formula & symmetry & case & functional & remark & result & measured \\
\hline
C$_{6}$H$_{7}$FO$_{3}$ & P1, #1 & at a pressure of 2 GPa & rVV10 & - & hole effective mass m$_{h}$* harmonically averaged over directions 4.993 m_e & - \\
Cu$_{6}$Ni & C2/m, #12 & - & PBEsol+DMFT & - & largest screened d-shell local moment in the paramagnetic phase 0.150 μB; maximum equal-time d-shell moment 0.969 μB; ratio of the quasiparticle effective mass to the band mass 1.293 & - \\
YTiZr6 & P-6m2 & - & MACE-MPA-0 (machine-learned potential) & without LO-TO splitting & highest Γ-point phonon frequency 129 cm^-1 & - \\
wolframite-type MnMoO4 & P2/c & -2.25% biaxial strain in the (001) plane & DFT-PBEsol & - & net spin moment 0.82 Bohr magnetons per atom & - \\
SnAlAuSe$_{4}$ & C2, #5 & I$\bar{4}$ ordering & DFT-PBEsol & - & optical transition energy (median) 3.458 eV & - \\
sodium antimony disulfide & P4/mmm, #123 & - & SevenNet-0 (machine-learned potential) & - & structural energy difference relative to the C2/m form 96.19 meV/atom & - \\
HgPbSe$_{2}$ & P3m1, #156 & - & DFT-r2SCAN & - & hole effective mass m$_{h}$* harmonically averaged over directions 0.682 m_e & - \\
Y2BiO2 & I4/mmm & +3.6% uniaxial strain along [100] & OFR2 & - & DOS near E$_{F}$ (about ±0.2 eV) 0.133 states/eV per atom & - \\
Zn$_{3}$MgHg$_{2}$S$_{6}$ & Pm, #6 & - & PET-OMat-S (machine-learned potential) & - & K$_{0}$ 58 GPa & - \\
CrB-type zirconium monosilicide & - & uniaxial [100] strain of +0.75% & DFT (LDA) & - & average volume per atom 17.1 Å³ per atom & unstrained ZrSi (Cmcm): volume 17.49 Å³/atom (diffraction) \\
CuLaS$_{3}$ & R$\bar{3}$c, #167 & - & DFT-r2SCAN & - & DOS near E$_{F}$ (about ±0.4 eV) 0.392 states/eV per atom & - \\
C$_{3}$H$_{5}$N$_{3}$O$_{4}$ & Cc, #9 & at a pressure of 6 GPa & DD-r2SCANH & - & calculated minimum direct band gap 6.313 eV & - \\
PbPt$_{5}$P & P4/mmm, #123 & - & SG4 & - & DOS near E$_{F}$ (about ±0.2 eV) 0.353 states/eV per atom & - \\
Ba3MgTa2O9 & P-3m1 & at 9 GPa & DFT-HSE06 & - & a-axis lattice constant 5.668 Å; unit cell dimension c 6.968 Å; crystallographic density D$_{x}$ 8.072 g/cm3; nearest-neighbor distance averaged over all atoms 2.131 Å; shortest bond length from Ba to its first coordination sphere 2.823 Å; first-shell Ba bond distance (max.) 2.865 Å & Ba3MgTa2O9 (perovskite, P-3m1) at ambient pressure: density 7.637 g/cm³ (theoretical density from lattice constants); Ba3MgTa2O9 (trigonal, P-3m1) at ambient pressure: a = 5.782, c = 7.067 Å \\
CSe2 & P42/mnm & - & SCAN+rVV10 & doubtful: it relaxed to a cell whose proportions differ from the given one's by over 8% & average volume per atom 30.5 Å³ per atom & - \\
HgCd$_{2}$O$_{3}$ & Imm2, #44 & - & MACE-MPA-0 (machine-learned potential) & - & average volume per atom 17.7 Å³ per atom & - \\